{"compound": "In3GaP4", "space_group": "P-4m2", "method": "DFT-r2SCAN", "lowest optical phonon frequency at Γ (imaginary shown as negative) [cm⁻¹]": 62.14}
{"compound": "Ag2 Mg1 S4 Sn1", "space_group": "P-42m", "system": "-1% biaxial strain parallel to (001)", "method": "DFT-r2SCAN", "energy relative to the unstrained structure [meV per atom]": 0.766, "average in-plane stress (tensile positive) [GPa]": -0.517}
{"compound": "C2 S2 Sc3 Y1", "space_group": "P3m1", "method": "DFT-PBEsol", "c33 [GPa]": 268.3, "c44 [GPa]": 91.87, "Poisson's ratio from the Hill-averaged bulk and shear moduli": 0.216, "longitudinal acoustic velocity (polycrystalline average) [km/s]": 7.763, "transverse sound velocity v_t of the polycrystalline aggregate [km/s]": 4.675, "θ_D from the mean sound velocity [K]": 613.5}
{"compound": "Br4 Cu1 Ga1", "space_group": "I-4", "method": "MS-PBEl", "remark": "doubtful: it includes the strain energy of another functional's geometry", "formation energy [eV atom⁻¹]": -0.64}
{"compound": "InP", "space_group": "P63/mmc", "expt.": "InP (phase not stated): band gap 1.35 eV (p-type layer)", "method": "DFT-HSE06", "theoretical E_gap [eV]": 0.00}
{"compound": "Sn1 Te4 Zr1", "space_group": "P2/m", "method": "rVV10", "G_H [GPa]": 10.77, "Hill-averaged Young's modulus [GPa]": 28.88, "Poisson's ratio from the Hill-averaged bulk and shear moduli": 0.341}
{"compound": "CdHgZn2S4", "space_group": "R3m", "system": "-4.5% uniaxial strain along [11-20]", "method": "Stillinger-Weber (force field)", "energy relative to the unstrained structure [meV per atom]": 12.01, "tension-positive uniaxial stress [GPa]": -3.267}
{"compound": "Ga4PAsSb2", "space_group": "P-4m2", "method": "DFT-HSE06", "theoretical E_gap [eV]": 0.73}
{"compound": "Cs2LiLuCl6", "space_group": "Fm-3m", "method": "DFT (LDA)", "formation energy [eV atom⁻¹]": -2.35}
{"compound": "Ga1 Pt1 V1", "space_group": "P-62m", "method": "DFT-PBEsol", "average volume per atom [Å³/atom]": 14.1}
{"compound": "Sc6Bi2SbS3", "space_group": "C2/m", "method": "MS1", "average volume per atom [Å³/atom]": 21.9}
{"compound": "Nb1 Ru3", "space_group": "I4/mmm", "expt.": "Nb1 Ru3 (phase not stated): band gap 0 eV (a metal, no gap)", "method": "MS-B86bl", "theoretical E_gap [eV]": 0.00}
{"compound": "InGa3Al2P2As4", "space_group": "P1", "method": "DFT-r2SCAN", "average volume per atom [Å³/atom]": 22.8}
{"compound": "Mn2CuSi", "space_group": "P4/mmm", "method": "DFT-PBEsol", "formation energy [eV atom⁻¹]": -0.15}
{"compound": "Al4 As4 In1 P1", "space_group": "R3m", "system": "+3% biaxial (0001) strain at constant perpendicular cell length", "method": "DFT-PBEsol", "energy relative to the unstrained structure [meV per atom]": 21.07, "average in-plane stress (tensile positive) [GPa]": 4.533}
{"compound": "P1 Pd1 Sr1", "space_group": "I41md", "system": "-1.5% [100] uniaxial strain", "method": "DFT-PBEsol", "electronic density of states near the Fermi level (within about 0.2 eV) [states/eV per atom]": 0.418, "energy relative to the unstrained structure [meV per atom]": 1.390, "tension-positive uniaxial stress [GPa]": -1.408}
{"compound": "Ca1 Cd1 O1 Se1", "space_group": "P63mc", "method": "SG4", "remark": "without LO-TO splitting", "highest phonon wavenumber at q = 0 (without LO–TO splitting) [cm⁻¹]": 523}
{"compound": "CsCl-type ruthenium monosilicide", "space_group": "Pm-3m", "expt.": "RuSi (P213): band gap 0.26 eV (electrical transport)", "method": "AM05", "theoretical E_gap [eV]": 0.00}
{"compound": "Bi1 In1 S6 Sb2", "space_group": "Cm", "method": "HSE06+D3(BJ)", "average volume per atom [Å³/atom]": 23.3}
{"compound": "Au3 Pt1", "space_group": "Pmmm", "method": "DFT-r2SCAN", "average volume per atom [Å³/atom]": 16.9}
{"compound": "Mo1 Se1 Te1", "space_group": "R3m", "system": "-1.5% biaxial strain parallel to (0001)", "method": "DFT-HSE06", "theoretical E_gap [eV]": 1.16}
{"compound": "Rh1 Ti2 Zn1", "space_group": "Fm-3m", "system": "constrained to the Sc2RhZn lattice", "method": "LAK", "electronic density of states near the Fermi level (within about 0.2 eV) [states/eV per atom]": 1.171, "mean magnitude of the group velocity on the Fermi surface [10⁵ m/s]": 2.275}
{"compound": "Au1 Ba4 Mg2 Pd1 Sn4", "space_group": "Imm2", "method": "DFT-r2SCAN", "remark": "without LO-TO splitting", "highest phonon wavenumber at q = 0 (without LO–TO splitting) [cm⁻¹]": 271}
{"compound": "C4 Hg1 N4 S4 Zn1", "space_group": "I-4", "method": "DFT-PBEsol", "lowest optical phonon frequency at Γ (imaginary shown as negative) [cm⁻¹]": 31.79, "⟨ε_∞⟩": 3.442, "zero-frequency electronic refractive index (directional average)": 1.855, "signed birefringence (n_ε − n_ω)": -0.163}
{"compound": "Cl6 Mn1 Rb1 Sc1", "space_group": "P312", "method": "DFT-PBEsol", "remark": "doubtful", "hole effective mass (harmonic mean over directions) [m0]": 5.443}
{"compound": "In2 O1 Si1", "space_group": "R-3m", "method": "DFT-PBEsol", "remark": "doubtful", "electronic density of states near the Fermi level (within about 0.2 eV) [states/eV per atom]": 0.295}
{"compound": "Ag1 Cu1 In2 Ni2", "space_group": "P3m1", "system": "-2% biaxial strain parallel to (11-20)", "method": "DFT (LDA)", "electronic density of states near the Fermi level (within about 0.2 eV) [states/eV per atom]": 0.452, "average in-plane stress (tensile positive) [GPa]": -4.614}
{"compound": "VWP2", "space_group": "P-3m1", "method": "DFT-PBEsol", "average volume per atom [Å³/atom]": 13.5}
{"compound": "Cr2 S3 Se1", "space_group": "P3m1", "system": "at p = 6 GPa", "method": "HSE06+D3(BJ)", "theoretical E_gap [eV]": 0.41}
{"compound": "Pt1 Zn1 Zr4", "space_group": "Cmmm", "method": "TM", "theoretical E_gap [eV]": 0.00}
{"compound": "Hg2Mg3S2Te3", "space_group": "Imm2", "method": "DFT-r2SCAN", "hole effective mass (harmonic mean over directions) [m0]": 0.319}
{"compound": "CdBiS2I", "space_group": "C2/m", "system": "on the lattice of MgBiS2I", "method": "DFT-r2SCAN", "lowest optical phonon frequency at Γ (imaginary shown as negative) [cm⁻¹]": 34.79}